| compound | space group | case | measured | method | result |
|---|---|---|---|---|---|
| WS2 | P6_3/mmc, no. 194 | (0001) in-plane biaxial strain of +1.6% | unstrained WS2 (C7, P63/mmc): density 7.5 g/cm³; unstrained WS2 (tungstenite, P63/mmc): a = 3.18 Å | PBE+D3(BJ) | cell parameter a 3.204 angstrom; lattice parameter c 12.07 angstrom; density 7.674 g cm⁻³; mean NN distance 2.418 angstrom; minimum first-shell coordination distance d_min of S 2.418 angstrom; longest S bond length in the first coordination shell 2.418 angstrom |
| InTe | C2/m | - | InTe (I4/mcm): density 6.29 g/cm³ (298 K) | PBE+D3(BJ) | cell parameter a 12.38 angstrom; unit-cell edge length b 4.456 angstrom; lattice parameter c 4.714 angstrom; density 6.593 g cm⁻³; mean NN distance 2.880 angstrom; lattice angle β of the conventional cell 110.1 ° |
| ZrO2 | Pca21 | +1.2% uniaxial strain along [100] | ZrO2 (Pca21): a = 5.26, b = 5.068, c = 5.077 Å (diffraction, on the paper's own axes); unstrained ZrO2 (baddeleyite, P21/c): density 5.69 g/cm³ | r²SCAN | cell parameter a 5.351 angstrom; unit-cell edge length b 5.059 angstrom; lattice parameter c 5.090 angstrom; density 5.940 g cm⁻³; mean NN distance 2.068 angstrom; minimum first-shell coordination distance d_min of Zr 2.038 angstrom |
| WPI | P-6m2, no. 187 | - | - | PBE+D3(BJ) | cell parameter a 3.332 angstrom; lattice parameter c 12.19 angstrom; density 9.684 g cm⁻³; mean NN distance 2.616 angstrom; minimum first-shell coordination distance d_min of W 2.437 angstrom; longest W bond length in the first coordination shell 2.796 angstrom |
| Ga3InAs4 | Cm, no. 8 | (100) in-plane biaxial strain of +1.6% | - | PBE | cell parameter a 15.38 angstrom; unit-cell edge length b 4.205 angstrom; lattice parameter c 7.287 angstrom; density 4.986 g cm⁻³; mean NN distance 2.533 angstrom; minimum first-shell coordination distance d_min of As 2.502 angstrom |
| Mo3WSe8 | Pmm2, no. 25 | (010) in-plane biaxial strain of -1.5% | - | r2SCAN+rVV10 | cell parameter a 3.261 angstrom; unit-cell edge length b 13.21 angstrom; lattice parameter c 5.649 angstrom; density 7.532 g cm⁻³; mean NN distance 2.521 angstrom; minimum first-shell coordination distance d_min of W 2.520 angstrom |
| GeFe2O4 | Fd-3m | - | a = 8.411 Å (spinel), density 5.51 g/cm³ (spinel, X-ray density, natural brunogeierite) | PBE | cell parameter a 8.453 angstrom; density 5.461 g cm⁻³; mean NN distance 1.897 angstrom; minimum first-shell coordination distance d_min of O 1.804 angstrom; longest O bond length in the first coordination shell 1.804 angstrom |
| BiSbSe3 | Cm | at 3 GPa | - | PBE+D3(BJ) | cell parameter a 14.33 angstrom; unit-cell edge length b 3.944 angstrom; lattice parameter c 8.788 angstrom; density 7.604 g cm⁻³; mean NN distance 2.722 angstrom; minimum first-shell coordination distance d_min of Se 2.651 angstrom |
| Fe10Re2Dy | Immm, no. 71 | - | - | PBE | cell parameter a 4.687 angstrom; unit-cell edge length b 8.444 angstrom; lattice parameter c 8.609 angstrom |
| Sr2Ni3O5 | Immm | - | - | PBE+U | cell parameter a 3.397 angstrom; unit-cell edge length b 4.026 angstrom; lattice parameter c 18.44 angstrom |
| Ga3NO3 | R-3m, no. 166 | uniaxial [11-20] strain of +1% | - | PBE | cell parameter a 5.926 angstrom; lattice parameter c 14.75 angstrom; density 5.984 g cm⁻³; mean NN distance 1.946 angstrom; minimum first-shell coordination distance d_min of O 1.935 angstrom; longest O bond length in the first coordination shell 2.117 angstrom |
| B2 RuV | - | - | a = 3 Å (diffraction) | PBEsol | cell parameter a 2.969 angstrom; density 9.642 g cm⁻³; mean NN distance 2.571 angstrom |